[r2SCAN meta-GGA] MgCdTeSe (P4mm), 2 + 2 superlattice: density of states within about 0.4 eV of the Fermi energy = 0.115 states/eV per atom
[TM] IrGaSi (P2/m), m/n superlattice, m = 1, n = 1: density of states within about 0.4 eV of the Fermi energy = 0.332 states/eV per atom
[DFT (PBEsol)] Pd₂Pt₂CoNi (P4mm), m/n superlattice, m = 1, n = 1: density of states within about 0.4 eV of the Fermi energy = 1.231 states/eV per atom, spin polarization near the Fermi level = -45.48 %, maximum site-projected spin moment = 2.063 μ_B
[DFT (PBEsol)] LuGe (Cmcm): density of states within about 0.4 eV of the Fermi energy = 0.440 states/eV per atom
[HSE06 hybrid DFT] C15 TaV2 (Fd-3m): density of states within about 0.4 eV of the Fermi energy = 1.151 states/eV per atom, G_VRH = 10.51 GPa, isotropic Young's modulus in the Voigt–Reuss–Hill (VRH) scheme = 31.03 GPa, C11 = 260.9 GPa, C12 = 199.5 GPa, C44 = 4.10 GPa; vs observed: shear modulus 47.8 GPa (10 K, resonant ultrasound spectroscopy); TaV2 (alloy, Im-3m): Young's modulus 143.8 GPa (295 K, resonant ultrasound spectroscopy)
[DFT (PBEsol)] NiPdAl (P4/nbm), m/n superlattice, m = 2, n = 2: density of states within about 0.4 eV of the Fermi energy = 0.571 states/eV per atom
[DFT (PBEsol)] La₂Lu₂Si₂O (I4/mmm): density of states within about 0.4 eV of the Fermi energy = 0.730 states/eV per atom
[DFT (PBEsol)] Sc₄BC (Imma), m/n superlattice, m = 1, n = 1: density of states within about 0.4 eV of the Fermi energy = 0.992 states/eV per atom
[DFT-LDA] SmCoSi (P4/nmm): density of states within about 0.4 eV of the Fermi energy = 3.184 states/eV per atom, spin polarization near the Fermi level = 79.32 %, maximum site-projected spin moment = 5.573 μ_B
[r2SCAN+SOC] La2Pd4Sb2AsP (P-4m2), 1 + 1 superlattice: density of states within about 0.4 eV of the Fermi energy = 0.361 states/eV per atom
[DFT-LDA] MnCo3Al4 (P4/mmm): density of states within about 0.4 eV of the Fermi energy = 0.536 states/eV per atom, spin polarization near the Fermi level = -22.31 %, maximum site-projected spin moment = 1.722 μ_B, magnetocrystalline anisotropy per atom (positive favours an easy axis over an easy plane) = 0.045 meV/atom, magnetocrystalline anisotropy energy density (positive for an easy axis) = 0.643 MJ/m³, orbital magnetic moment of the most magnetic element = 0.055 μ_B
[DFT (PBEsol)] CdHgAs₂P₂ (C222), m/n superlattice, m = 2, n = 2: density of states within about 0.4 eV of the Fermi energy = 0.080 states/eV per atom
[DFT (PBEsol)] TaTi (P4/mmm), m/n superlattice, m = 3, n = 3: density of states within about 0.4 eV of the Fermi energy = 1.770 states/eV per atom
[LDA (VWN)] CsTmO₂ (R3̄m): density of states within about 0.4 eV of the Fermi energy = 2.010 states/eV per atom, spin polarization near the Fermi level = -99.70 %, maximum site-projected spin moment = 1.768 μ_B
[DFT (PBEsol)] rock-salt InN (Fm-3m): density of states within about 0.4 eV of the Fermi energy = 0.100 states/eV per atom
[HSE03] MgIrRuCoC (Pmmm), m/n superlattice, m = 1, n = 1: density of states within about 0.4 eV of the Fermi energy = 0.391 states/eV per atom